- PbHgAsBr (R3m): DFT-r2SCAN formation energy per atom -0.27 eV atom⁻¹
- cesium gold selenide (CsAu3Se2) (P-3m1, no. 164), (10-10) in-plane biaxial strain of -2.25%: MACE-MPA-0+D3(BJ) (machine-learned potential) total energy per atom referenced to zero strain 2.249 meV atom⁻¹, mean in-plane stress σ∥ (positive = tensile) -0.508 GPa
- zinc blende AlP (F-43m, no. 216): RPBE+D3 εs 10.2; vs experimental value: static permittivity 9.8 (300 K)
- Si3Sb4 (P63/m): DFT-HSE06 calculated electronic band gap 0.00 eV
- gallium aluminum arsenide (Ga2AlAs3) (P3m1, no. 156): PBE0@PBE calculated electronic band gap 2.17 eV
- W2Ti2S3Se5 (P3m1): vdW-DF-cx cell volume per atom 20.0 Å³ per atom
- Zn2PCl (P3m1, no. 156): PBE+D3(BJ) cell volume per atom 22.2 Å³ per atom
- Zr3GeO8 (Cm, no. 8): DFT-PBEsol formation energy per atom -3.02 eV atom⁻¹
- delta-TiH2, under 6 GPa pressure: DFT-PBE D(E) averaged from about 0.2 eV below to about 0.2 eV above EF 0.561 states/eV per atom, mean Fermi speed 1.947 10⁵ m/s
- intermetallic Ru3Co2Ni (P-3m1, no. 164): DFT-PBEsol D(E) averaged from about 0.2 eV below to about 0.2 eV above EF 1.314 states/eV per atom, spin polarisation near the Fermi level -4.53 %, largest atomic spin magnetic moment 1.051 μ_B
- potassium sodium chloride (K4NaCl5) (C2/m, no. 12), (001) in-plane biaxial strain of +2%: DFT-PBE directionally averaged hole effective mass (harmonic mean) 1.863 m0, total energy per atom referenced to zero strain 1.441 meV atom⁻¹, mean in-plane stress σ∥ (positive = tensile) 0.643 GPa
- yttrium lutetium aluminum oxide (YLuAl2O6) (P-3m1, no. 164): HSE06@PBE calculated minimum direct band gap 5.750 eV
- Ni2GeSi (Pmn21, no. 31), (001) in-plane biaxial strain of +1%: DFT-PBEsol cell volume per atom 12.6 Å³ per atom
- cubic RbGeBr3 (Pm-3m, no. 221): DFT-r2SCAN calculated minimum direct band gap 0.568 eV
- Ag2CdTl (Pmm2), -3% uniaxial strain along [100]: DFT-r2SCAN D(E) averaged from about 0.2 eV below to about 0.2 eV above EF 0.304 states/eV per atom
- V2ScN2Br (P-6m2, no. 187): optB88-vdW D(E) averaged from about 0.2 eV below to about 0.2 eV above EF 0.777 states/eV per atom
- intermetallic LaTiAl4 (P6/mmm, no. 191), +4.5% [11-20] uniaxial strain, lateral dimensions fixed: rev-vdW-DF2 D(E) averaged from about 0.2 eV below to about 0.2 eV above EF 0.715 states/eV per atom, total energy per atom referenced to zero strain 18.26 meV atom⁻¹, uniaxial tensile stress (negative in compression) 6.217 GPa
- Al6InPAs6 (Imm2, no. 44): DFT-PBE calculated minimum direct band gap 1.293 eV
- molybdenum iron phosphide (MoFeP) (Pnma, no. 62): DFT-PBEsol calculated electronic band gap 0.00 eV
- lithium molybdenum oxide (Li2MoO4) (Fd-3m, no. 227): DFT-PBEsol theoretical density 3.902 g/cm^3, mean NN distance 1.875 Å, lattice parameter a 8.395 Å, Li-site bond length averaged over the 6 nearest neighbours 2.123 Å; vs experimental value: a = 8.45 Å (powder XRD); Li2MoO4 (R-3): density 3.03 g/cm³ (single crystal)
- intermetallic LiGa2 (P6/mmm, no. 191): SevenNet-0 (machine-learned potential) incompressibility 41 GPa
- gadolinium nickel germanide (Gd3NiGe2) (Pnma, no. 62): PBE+U largest atomic spin magnetic moment 7.010 μ_B
- europium aluminum silicide (EuAl2Si2) (P-3m1, no. 164), +1.5% [0001] uniaxial strain: PBE+U total magnetic moment per atom 1.40 μB per atom; vs experimental value: unstrained EuAl2Si2 (P-3m1): saturation moment per atom 1.4 μB (single crystal, in a saturating field, 2 K, SQUID magnetisation)
- sodium oxide (Na2O) (Pn-3m, no. 224): DFT-PBE frequency of the lowest Γ-point optical mode (negative values denote imaginary frequencies) 34.06 cm⁻¹